DFT results

Crystal; Symmetry; System; expt.; Functional; Remark; Result
Fe2AgGa3; P4/mmm; on the lattice of Fe2AgAl3; -; PBEsol; -; net magnetic moment 0.12 μB/atom
LaCo; P63/mmc; -1% biaxial strain in the (0001) plane; -; PBEsol; -; strain normal to the (0001) plane 0.780 %
TiFe2Ga; Fm-3m; +0.75% biaxial strain in the (001) plane; unstrained TiFe2Ga (Fm-3m): volume = 12.54 Å³/atom (diffraction); r2SCAN; doubtful; volume 13.3 Å³/atom
LuPo; R-3m; -; LuPo (Fm-3m): volume = 29.20 Å³/atom (diffraction); r2SCAN; -; volume 30.2 Å³/atom
Pt3Nb2S8; P-3m1; -; -; SCAN+rVV10; -; formation energy -0.72 eV/atom
Ca2AlBiO6; I4/m; -; -; MS2; -; theoretical band gap 1.91 eV
Pb2SnMgTe4; R-3m; -; -; HSE06; doubtful: it includes the strain energy of another functional's geometry; formation energy -0.53 eV/atom
HfMoCN; P3m1; -; -; PBEsol; -; volume 11.1 Å³/atom